Calculated properties

Q: What does r²SCAN give for SrZnC₂O₆ (R3̄)?
A: The static dielectric constant is 11.5.

Task: estimate the PBEsol result for Zn₂GeTe₄ (I4̄2m).
Answer: elastic constant C13 27.40 GPa, elastic constant C33 50.17 GPa, elastic constant C44 27.90 GPa, Poisson's ratio (Hill) 0.256, isotropic aggregate VP 3.132 km/s and polycrystalline shear wave velocity 1.794 km/s

Task: estimate the PET-OMat-S (machine-learned potential) result for IrNi₂ZnB (P4/mmm).
Answer: GH 79.23 GPa, polycrystalline Young's modulus (Hill) 209.1 GPa, elastic constant C11 352.4 GPa, elastic constant C12 100.6 GPa, elastic constant C13 90.21 GPa and elastic constant C33 487.2 GPa

Q: What does PBEsol give for Rb₂VF₄ (I4/mmm) (+1% biaxial strain in the (001) plane)?
A: The V/N is 17.0 Å³ per atom.

Q: What does HSE06 give for Hf₃Ru₂Ir (P4/mmm)?
A: The density of states within about 0.2 eV of the Fermi energy is 0.318 states/eV per atom.

Task: estimate the PBEsol result for Ti₂NiPtGe₂ (P4̄m2).
Answer: polycrystalline shear wave velocity 2.965 km/s and Debye temperature from elastic wave velocities 391.6 K

Q: What does AM05 give for RbLiSe (P-6m2)?
A: The V/N is 28.4 Å³ per atom.

Q: What does PBEsol give for Cu2BiAlOSe3 (P1) (remark: doubtful: it relaxed to a cell whose proportions differ from the given one's by over 8%)?
A: The polycrystalline shear wave velocity is 1.894 km/s and the Debye temperature from elastic wave velocities is 233.8 K.

Q: What does vdW-DF-cx give for PdPtB₂ (I4̄m2) (at 4.5 GPa)?
A: The V/N is 13.3 Å³ per atom.

Q: What does r²SCAN give for AlBP₂ (Pmn2₁) (+0.8% uniaxial strain along [001])?
A: The V/N is 15.8 Å³ per atom.

Task: estimate the PET-OMAD-S (machine-learned potential) result for AlGa₃Se₆ (P1).
Answer: compression modulus 31 GPa

Q: What does optB88-vdW give for MnTe (F-43m) (on the lattice of MgTe)?
A: The calculated band-gap energy is 0.00 eV.
Experimentally, MnTe (zincblende, F-43m) has a band gap of 3.18 eV (film, 10 K).

Task: estimate the PET-MAD-S 1.6 (machine-learned potential) result for SrCuSn (P6₃/mmc) (on the lattice of SrCuGe) (remark: without LO-TO splitting).
Answer: ω_max(Γ) 265 cm⁻¹

Task: estimate the HISS+SOC result for Sc₄Hf₂AlInC₂ (I4/mmm).
Answer: calculated band-gap energy 0.00 eV

Q: What does HSE06 give for ScCo₂Sn (Fm3̄m) (+3% biaxial strain in the (001) plane) (remark: doubtful)?
A: The V/N is 16.8 Å³ per atom.
Experimentally, unstrained ScCo2Sn (Fm-3m) has a volume of 14.81 Å³/atom (diffraction).

Task: estimate the LDA result for rhombohedral perovskite LaGaO₃.
Answer: calculated band-gap energy 3.58 eV
In the lab, LaGaO3 (Pnma) shows a band gap of 4.4 eV.